| crystal | symmetry | case | theory | remark | highest phonon wavenumber at q = 0 (without LO–TO splitting) [cm^-1] | expt. |
|---|---|---|---|---|---|---|
| InGa5N3Sb3 | Cm | - | PET-OMat-S (machine-learned potential) | without LO-TO splitting | 634 | - |
| In2B2AsSb3 | Pmm2 | - | PET-OMat-S (machine-learned potential) | doubtful: it relaxed to a cell whose proportions differ from the given one's by over 8%; without LO-TO splitting | 486 | - |
| tausonite (SrTiO3) | - | - | DFT-PBEsol | without LO-TO splitting | 533 | highest zone-centre phonon = 546 cm⁻¹ (cubic perovskite, earlier experimental reports) |
| SnSiO4 | I-4m2 | - | rigid-ion Morse (force field) | without LO-TO splitting | 874 | - |
| ZrTiSe4 | - | 2D form, strained +1.6% along both in-plane axes | DFT (LDA) | without LO-TO splitting | 282 | - |
| SrCaF4 | R-3m | ε_biax = +3% in the (0001) plane, all other strains zero | DFT-PBE | without LO-TO splitting | 310 | - |
| Co3Au3InSn | Pmm2 | - | MACE-MPA-0 (machine-learned potential) | without LO-TO splitting | 217 | - |
| WS2 | - | 2D form, +3.2% in-plane uniaxial strain perpendicular to the shortest lattice vector | Stillinger-Weber (force field) | without LO-TO splitting | 486 | - |
| HgTe | F-43m | under uniaxial strain of +1.6% in the [001] direction | Stillinger-Weber (force field) | without LO-TO splitting | 170 | HgTe (zinc blende, F-43m): highest zone-centre phonon = 116 cm⁻¹ (film, 1.5 K, resonant Raman scattering) |
| δ-TiN | - | ε_biax = +3% in the (001) plane, all other strains zero | DFT-PBE | without LO-TO splitting | 494 | - |
| WZ InAs | - | - | PET-OMat-S (machine-learned potential) | without LO-TO splitting | 199 | InAs (P63mc): highest zone-centre phonon = 217.2 cm⁻¹ (nanostructure, 78 K, Raman scattering) |
| GaAl2Sb3 | P3m1 | - | DFT-PBEsol | without LO-TO splitting | 322 | - |
| HfSi | Cmmm | on the lattice of TiSi | DFT-PBE | without LO-TO splitting | 400 | - |
| In2PAs | P-4m2 | - | DFT-PBE | without LO-TO splitting | 279 | - |
| NbTeSe | - | 2D form | DFT (r2SCAN) | without LO-TO splitting | 262 | - |
| LuBiSc2O6 | R32 | - | MACE-MPA-0 (machine-learned potential) | without LO-TO splitting | 651 | - |
| GeSi3 | P2/m | -2.4% biaxial strain parallel to (100) | DFT (r2SCAN) | without LO-TO splitting | 527 | Si0.75Ge0.25 (diamond-type random alloy, Fd-3m): highest zone-centre phonon = 502 cm⁻¹ (film, 300 K, Raman scattering) |
| LiNbO3-type MgSiO3 | - | under uniaxial strain of +1.5% in the [0001] direction | DFT-PBE | without LO-TO splitting | 797 | unstrained MgSiO3 (R-3): highest zone-centre phonon = 802 cm⁻¹ (powder, 293 K, Raman spectroscopy) |
| CdZn3S4 | P3m1 | under uniaxial strain of +2.4% in the [0001] direction | DFT-PBE | without LO-TO splitting | 316 | - |
| rock-salt ScN | Fm-3m | on the lattice of HfN | MACE-MPA-0 (machine-learned potential) | without LO-TO splitting | 278 | ScN (Fm-3m): highest zone-centre phonon = 340.7 cm⁻¹ (film, spectroscopic ellipsometry) |
| Zn6WO8 | Fm-3m | - | DFT (LDA) | without LO-TO splitting | 601 | - |
| CdCl2-type NiCl2 | - | -4.5% biaxial strain parallel to (0001) | DFT (LDA) | without LO-TO splitting | 282 | - |
| A15 Zr3Sn | - | - | MACE-MPA-0 (machine-learned potential) | without LO-TO splitting | 208 | - |
| MgCd4Te5 | I-4m2 | - | PET-OMat-S (machine-learned potential) | without LO-TO splitting | 257 | - |
| BAl3Sb4 | Amm2 | - | DFT-PBEsol | without LO-TO splitting | 488 | - |
| cubic K3Sb | - | pressure: 1 GPa | DFT (r2SCAN) | without LO-TO splitting | 127 | - |
| ZrTe2 | - | 2D form, uniaxially strained by +1% along a shortest lattice vector | DFT-PBE | without LO-TO splitting | 209 | - |
| TiSn3O8 | Immm | under uniaxial strain of -1.5% in the [100] direction | rigid-ion Morse (force field) | without LO-TO splitting | 882 | - |
| ZnS | F-43m | lattice fixed to that of ZnSe | DFT (LDA) | without LO-TO splitting | 221 | unstrained ZnS (F-43m): highest zone-centre phonon = 278 cm⁻¹ (at 16 K, by Raman scattering) |
| Na2YAuF6 | Fm-3m | - | revPBE | without LO-TO splitting | 518 | - |
| Cu2Mn2AsSb | P4mm | - | PET-OMat-S (machine-learned potential) | not the ground state; without LO-TO splitting | 269 | - |
| CdZnSSe | P3m1 | under uniaxial strain of -2.4% in the [0001] direction | Stillinger-Weber (force field) | without LO-TO splitting | 427 | - |